DFT results

HISS run on MoO3-II (P21/m), Ru substituting for Mo, 1 in 8 finished: computed widest gap near the Fermi level = 2.977 eV, computed gap between filled and empty levels = 2.977 eV, net spin moment of the cell = 2 μB, largest spin moment on one atom = 0.803 μB; vs experiment: undoped MoO3 (orthorhombic alpha-MoO3, Pnma): band gap = 3.2 eV
r2SCAN run on V2W (I4/mmm), Ti substituting for V, 1 in 18 finished: substitution energy = 0.3 eV
HSE06 run on AgAlSe2O8 (C2/m), In substituting for Al, 1 in 4 (remark: doubtful: it includes the strain energy of another functional's geometry) finished: substitution energy = 3.7 eV
r2SCAN+rVV10 run on WCo4Rh4 (Cm) finished: net moment = 1.0 μB/atom
HSE06 run on Ca₂MgMoO₆ (Fm3̄m) finished: shear modulus (Hill average) = 86.32 GPa, Young's modulus (Hill average) = 217.8 GPa, elastic constant C11 = 277.9 GPa, elastic constant C12 = 89.28 GPa, elastic constant C44 = 81.36 GPa, Poisson's ratio (Hill average) = 0.262
HSE12s run on GaRu₅Ti₄(110) surface (P4/mmm), 4.3 Å thick finished: work function = 4.5 eV
PBEsol run on FInS₄Sb₂, Ge substitutional on Sb (5-fold site) in a sheet, 1 in every 8 substituted (remark: doubtful) finished: ionization energy = 5.4 eV
r2SCAN+D4 run on AgAu₂SrZn₂(112̄0) surface (P3̄m1), 4.5 Å thick (remark: doubtful) finished: density of states within about 0.2 eV of the Fermi level = 0.332 states/eV per atom
HSEsol run on Ga₂GeRh₅ (Pbam), neutral vacancy on the Ga sublattice, supercell of 32 atoms finished: density of states within about 0.4 eV of the Fermi level = 0.423 states/eV per atom
HSE03 run on Ni₂P₂Tm (I4/mmm) finished: net moment = 0.3 μB/atom
WC run on Si2CN4 (Aea2), Rh substituting for Si, 12.5% Rh finished: net spin moment of the cell = 1 μB, largest spin moment on one atom = 0.385 μB
HISS run on D024 ZrPt3 (P63/mmc), Ta substituting for Zr (site 2 of 2), 1 in 8 finished: density of states within about 0.4 eV of the Fermi level = 0.140 states/eV per atom
r2SCAN run on ordered Cd₀.₈Hg₀.₂S₀.₆Se₀.₄(010) surface (Imm2), 10.5 Å thick finished: ionization energy = 6.0 eV
r2SCAN+SOC run on IrTi₃ (Immm), neutral vacancy on the Ti sublattice (site 1 of 2), supercell of 36 atoms finished: density of states within about 0.4 eV of the Fermi level = 0.999 states/eV per atom
MACE-MPA-0 (machine-learned potential) run on Cs₂P₂Pt (C2/c), Se substitutional on P, 1 in every 12 substituted finished: substitution energy = -0.3 eV
HSE06 run on AgBaMg₂Si(100) surface (I4mm), 6.8 Å thick finished: computed band gap = 0.0 eV
rVV10 run on CaPS₃ (R3̄), two-dimensional crystal, 4 monolayers finished: hole mass (harmonic mean over directions) = 2.224 m_e
v2-sregTM run on D019 InTi₃(101̄0) surface (P6₃/mmc), 15.2 Å thick finished: computed band gap = 0.0 eV
r2SCAN run on Ag₃Ca₂Y₄ (Amm2) finished: density of states within about 0.4 eV of the Fermi level = 0.885 states/eV per atom, energy of mixing from Ca2Ag and Y2Ag in the P-62m structure = 61.42 meV/atom
HSE06 run on ordered Sn₁.₂₅Ge₀.₂₅Si₁.₅N₄ (P1) finished: energy of mixing from Ge3Si3N8 and Sn3Si3N8 in the Cc structure = -11.39 meV/atom
r2SCAN+SOC run on Ni₃Ta₂ (P4/nmm) finished: density of states within about 0.4 eV of the Fermi level = 0.466 states/eV per atom
HSEsol run on LuO₃Y (R3c) finished: computed smallest direct gap = 5.928 eV
r2SCAN run on V3Cu (Cmmm), (100) surface, 9.2 Å film finished: density of states within about 0.2 eV of the Fermi level = 0.989 states/eV per atom
r2SCAN run on CrGeTa(101̄0) surface (P6̄2m), 17.4 Å thick (remark: doubtful) finished: work function = 4.4 eV